Simulation summary

Task: estimate the DFT-r2SCAN result for the (010) surface of InZn3CuS5 [P1].
Answer: surface formation energy 0.5 J m⁻²

Task: estimate the HSE06+D3 result for Ag2GeSeS2 [Cmc21].
Answer: net magnetic moment μ 0.0 Bohr magnetons per atom

Q: What does DFT-r2SCAN give for the (110) surface of chalcopyrite SnBeP2 (remark: on (110), nearest to P and Sn)?
A: The DFT-r2SCAN reaction barrier for H2 dissociation starting from the free molecule and clean surface is 0.202 eV and the transition-state energy ETS for dissociative adsorption of H2 (r²SCAN) is 0.20 eV.

Q: What does DFT-r2SCAN give for GeMoO2 [P-1]?
A: The ΔHf is -1.4 eV atom⁻¹.

Task: estimate the DFT-PBEsol result for NbTa5C4 [C2/m].
Answer: bulk modulus 276 GPa

Task: estimate the DFT-r2SCAN result for the (001) surface of PdNi3 [I4/mmm].
Answer: surface formation energy 2.2 J m⁻²

Q: What does DFT-r2SCAN give for ScMoGe [P-62m]?
A: The shear modulus of elasticity is 72 GPa and the Young's modulus of elasticity is 184 GPa.

Q: What does the study of doping limits (r2SCAN, against HSE06's band edges) give for Zr7GeO16 [P1]?
A: The upper limit of the Fermi level under n-type doping, measured down from the CBM is 1.11 eV and the p-type doping limit above the VBM is 1.37 eV.

Q: What does DFT-HSE06 give for orthorhombic TiBaO3 (wavelength: 589)?
A: The real part of the complex refractive index at 589 nm from HSE06 bands is 2.20 and the HSE06 birefringence at 589 nm is 0.076.

Q: What does DFT-r2SCAN give for G-phase Al16Ni7Zr6?
A: The average volume per atom is 15 Å³ per atom.

Q: What does DFT-r2SCAN give for the (112) surface of HgMg7Ag16Ge8O32 [I-4]?
A: The surface formation energy is 0.8 J m⁻².

Q: What does DFT-r2SCAN give for the (110) surface of CdLi8 [I4/mmm]?
A: The surface formation energy is 0.5 J m⁻².

Task: estimate the DFT-HSE06 result for TmNbO4 [C2/c] (remark: 4f levels left out).
Answer: computed band gap 5.2 eV

Task: estimate the DFT-r2SCAN result for NdThCo4 [Pmmm].
Answer: shear modulus of elasticity 32 GPa and Young's modulus of elasticity 87 GPa

Q: What does r2SCAN+U+rVV10 give for NiGeTeO6 [P-31c]?
A: The site magnetic moment (max.) is 1.75 Bohr magnetons, the saturation magnetization is 0.00 T and the E(lowest non-FM order) − E(FM) is -6 meV per magnetic atom.

Task: estimate the HSE06, as a correction to r2SCAN result for the (10-10) surface of Sn4Na2O9 [P-3c1].
Answer: E_vac − E_VBM (HSE06) 6.32 eV and depth of the HSE06 conduction band minimum below the vacuum level 2.84 eV

Task: estimate the DFT-r2SCAN result for orthorhombic perovskite IrCaO3.
Answer: average volume per atom 11 Å³ per atom
In the lab, IrCaO3 (Cmcm) shows a volume of 11.34 Å³/atom (298 K, diffraction).

Task: estimate the r2SCAN+U result for Ca2CoSi2O7 [P-421m].
Answer: ΔHf -3.0 eV atom⁻¹

Task: estimate the DFT-r2SCAN result for Zn7Nb6 [R-3m].
Answer: ρ 8.40 g/cm^3, decomposition energy (negative if stable) -17 meV atom⁻¹, energy of cohesion 3.97 eV atom⁻¹ and DOS at the Fermi level 0.35 per eV per atom

Q: What does DFT-HSE06 give for Al2SnB2O6F2 [I41/amd]?
A: The ΔHf is -2.8 eV atom⁻¹.

Q: What does HSE06, as a correction to r2SCAN+rVV10 give for the (0001) surface of tetradymite (Bi2Te2S) [R-3m]?
A: The E_vac − E_VBM (HSE06) is 5.24 eV and the depth of the HSE06 conduction band minimum below the vacuum level is 4.57 eV.

Q: What does HSE06 with spin-orbit coupling where it matters, over all directions give for RaTi2O5 [Pnma]?
A: The electron effective mass is 2.15 m_0.

Q: What does vdW-DF-cx give for Sb4AsO16P3 [Cm]?
A: The computed band gap is 3.5 eV.

Task: estimate the r2SCANh result for Ca16Ge15SiO48 [P-1].
Answer: net magnetic moment μ 0.0 Bohr magnetons per atom